First-principles data

Formula & Space group & Case & Method & Result & lab value \\
\hline
Rh3IrAl4 & P4/mmm & +1% biaxial strain in the (110) plane & r²SCAN & length of lattice vector a 2.984 angstrom; c 12.06 angstrom; crystallographic density Dx 9.418 g/cm^3; mean nearest-neighbour distance 2.575 angstrom; shortest Al–X distance (X in the first shell) 2.571 angstrom; longest Al bond length in the first coordination shell 2.620 angstrom & - \\
Mg2Ni3Si Laves phase & - & -2% uniaxial strain along [0001] & r²SCAN & length of lattice vector a 4.972 angstrom; c 10.74 angstrom; crystallographic density Dx 5.473 g/cm^3; mean nearest-neighbour distance 2.413 angstrom; shortest Ni–X distance (X in the first shell) 2.295 angstrom; longest Ni bond length in the first coordination shell 2.831 angstrom & unstrained Mg2Ni3Si (R-3m): a = 5.004, c = 11.089 Å \\
WNb2S6 & P-6m2 & - & r²SCAN+D3(BJ) & length of lattice vector a 3.274 angstrom; c 18.71 angstrom; crystallographic density Dx 5.374 g/cm^3; mean nearest-neighbour distance 2.446 angstrom; shortest S–X distance (X in the first shell) 2.428 angstrom; longest S bond length in the first coordination shell 2.460 angstrom & - \\
SbNS2F6 & C2/m & - & HSE06+D3 & length of lattice vector a 9.713 angstrom; c 5.350 angstrom; crystallographic density Dx 2.954 g/cm^3; mean nearest-neighbour distance 1.770 angstrom; conventional unit cell angle β 90.53 ° & a = 9.74, b = 6.644, c = 5.334 Å (single crystal, 183.2 K, single-crystal X-ray diffraction, on the paper's own axes) \\
FeCo9Pt2 & P3m1 & +2% biaxial strain in the (11-20) plane & GGA-PBEsol & length of lattice vector a 2.593 angstrom; c 24.79 angstrom; crystallographic density Dx 11.43 g/cm^3; mean nearest-neighbour distance 2.461 angstrom; shortest Fe–X distance (X in the first shell) 2.510 angstrom; longest Fe bond length in the first coordination shell 2.702 angstrom & - \\
TiTa3B4 & Pmm2 & - & r²SCAN & length of lattice vector a 3.127 angstrom; length of lattice vector b 3.270 angstrom; c 8.663 angstrom; crystallographic density Dx 11.88 g/cm^3; mean nearest-neighbour distance 2.126 angstrom & - \\
CsIn3 & I-4m2 & -1% uniaxial strain along [001] & HSE & length of lattice vector a 7.174 angstrom; c 16.78 angstrom; crystallographic density Dx 5.508 g/cm^3; mean nearest-neighbour distance 3.179 angstrom; shortest Cs–X distance (X in the first shell) 3.986 angstrom; longest Cs bond length in the first coordination shell 4.652 angstrom & unstrained CsIn3 (I-4m2): a = 7.047, c = 16.803 Å (diffraction) \\
PtPd2Al & Fmmm & +1% uniaxial strain along [100] & r²SCAN & length of lattice vector a 7.640 angstrom; length of lattice vector b 7.679 angstrom; c 8.007 angstrom; crystallographic density Dx 12.30 g/cm^3; mean nearest-neighbour distance 2.562 angstrom; shortest Pd–X distance (X in the first shell) 2.516 angstrom & - \\
CaCu2O3 & Pmmn & - & r²SCAN & length of lattice vector a 4.058 angstrom; length of lattice vector b 10.27 angstrom; c 3.516 angstrom; crystallographic density Dx 4.879 g/cm^3; mean nearest-neighbour distance 1.937 angstrom & a = 9.946, b = 4.079, c = 3.46 Å (on the paper's own axes) \\
C40 chromium disilicide & P6_222 & +1% uniaxial strain along [0001] & r²SCAN & length of lattice vector a 4.357 angstrom; c 6.379 angstrom; crystallographic density Dx 5.138 g/cm^3; mean nearest-neighbour distance 2.469 angstrom; shortest Cr–X distance (X in the first shell) 2.472 angstrom; longest Cr bond length in the first coordination shell 2.520 angstrom & unstrained CrSi2 (C40, P6222): density 4910 kg/m³; unstrained CrSi2 (γ hP9, P6222): a = 4.42 Å \\
Na3VTe4 & R3m & at 6 GPa & GGA-PBEsol & length of lattice vector a 10.33 angstrom; c 6.321 angstrom; crystallographic density Dx 5.378 g/cm^3; mean nearest-neighbour distance 2.685 angstrom; shortest V–X distance (X in the first shell) 2.492 angstrom; longest V bond length in the first coordination shell 2.493 angstrom & - \\
ordered Ga0.5Al0.5Sb & Cm & - & GGA-PBEsol & length of lattice vector a 6.314 angstrom; length of lattice vector b 5.366 angstrom; c 6.195 angstrom; crystallographic density Dx 6.186 g/cm^3; mean nearest-neighbour distance 2.805 angstrom; conventional unit cell angle β 119.5 ° & - \\
Ru3Ni2Al5 & P2/m & - & r²SCAN & length of lattice vector a 6.472 angstrom; length of lattice vector b 3.020 angstrom; c 6.500 angstrom; crystallographic density Dx 7.260 g/cm^3; mean nearest-neighbour distance 2.508 angstrom; conventional unit cell angle β 90.44 ° & - \\
MoPt3Si5 & P3m1 & - & r²SCAN & length of lattice vector a 3.952 angstrom; c 10.81 angstrom; crystallographic density Dx 9.328 g/cm^3; mean nearest-neighbour distance 2.463 angstrom & - \\
Sc5AlGaN7 & R3m & - & r²SCAN & length of lattice vector a 3.122 angstrom; c 53.32 angstrom; crystallographic density Dx 4.642 g/cm^3; mean nearest-neighbour distance 2.194 angstrom; shortest Al–X distance (X in the first shell) 2.124 angstrom; longest Al bond length in the first coordination shell 2.124 angstrom & - \\
ordered In0.6Ga0.4As & C2 & +2.4% biaxial strain in the (100) plane & r²SCAN & length of lattice vector a 13.33 angstrom; length of lattice vector b 6.077 angstrom; c 9.575 angstrom; crystallographic density Dx 5.334 g/cm^3; mean nearest-neighbour distance 2.538 angstrom; shortest As–X distance (X in the first shell) 2.487 angstrom & - \\
chromium mononitride & I4/mmm & +2% biaxial strain in the (110) plane & r²SCAN & length of lattice vector a 2.968 angstrom; c 4.226 angstrom; crystallographic density Dx 5.888 g/cm^3; mean nearest-neighbour distance 2.072 angstrom; shortest N–X distance (X in the first shell) 2.072 angstrom; longest N bond length in the first coordination shell 2.126 angstrom & unstrained CrN (Fm-3m): density 6.18 g/cm³ (X-ray) \\
YCoIr4 & Cmmm & at 10 GPa & GGA-PBEsol & length of lattice vector a 5.216 angstrom; length of lattice vector b 8.514 angstrom; c 4.178 angstrom; crystallographic density Dx 16.41 g/cm^3; mean nearest-neighbour distance 2.541 angstrom & - \\
EuSrTi2O6 & I-42m & +0.75% biaxial strain in the (001) plane & GGA-PBEsol & length of lattice vector a 5.497 angstrom; c 7.801 angstrom; crystallographic density Dx 6.076 g/cm^3; mean nearest-neighbour distance 2.077 angstrom; shortest Eu–X distance (X in the first shell) 2.520 angstrom; longest Eu bond length in the first coordination shell 2.999 angstrom & - \\
titanium tritelluride & P2_1/m & -1.5% uniaxial strain along [100] & r²SCAN+D3(BJ) & length of lattice vector a 5.801 angstrom; length of lattice vector b 3.754 angstrom; c 9.980 angstrom; crystallographic density Dx 6.672 g/cm^3; mean nearest-neighbour distance 2.801 angstrom; shortest Te–X distance (X in the first shell) 2.783 angstrom & - \\
KOsOCl4 & C2/m & -0.8% uniaxial strain along [010] & r²SCAN+D3(BJ) & length of lattice vector a 12.16 angstrom; length of lattice vector b 3.676 angstrom; c 7.247 angstrom; crystallographic density Dx 4.182 g/cm^3; mean nearest-neighbour distance 2.313 angstrom; shortest O–X distance (X in the first shell) 1.838 angstrom & - \\
MgIn2SnAs4 & Fmm2 & - & HSE & length of lattice vector a 8.618 angstrom; length of lattice vector b 8.620 angstrom; c 12.06 angstrom; crystallographic density Dx 4.986 g/cm^3; mean nearest-neighbour distance 2.622 angstrom & - \\
B20 CoSi & P213 & - & r²SCAN & length of lattice vector a 4.383 angstrom; crystallographic density Dx 6.864 g/cm^3; mean nearest-neighbour distance 2.293 angstrom; shortest Si–X distance (X in the first shell) 2.293 angstrom; longest Si bond length in the first coordination shell 2.712 angstrom & a = 4.444 Å (cubic chiral B20 (FeSi type), single crystal, 300 K, single-crystal X-ray diffraction), density 6.65 g/cm³ (cubic) \\
C2F6Hg2O6S2 & P-1 & - & r²SCAN+D3(BJ) & length of lattice vector a 5.102 angstrom; length of lattice vector b 5.189 angstrom; c 9.984 angstrom; crystallographic density Dx 4.451 g/cm^3; mean nearest-neighbour distance 1.480 angstrom; shortest F–X distance (X in the first shell) 1.326 angstrom & - \\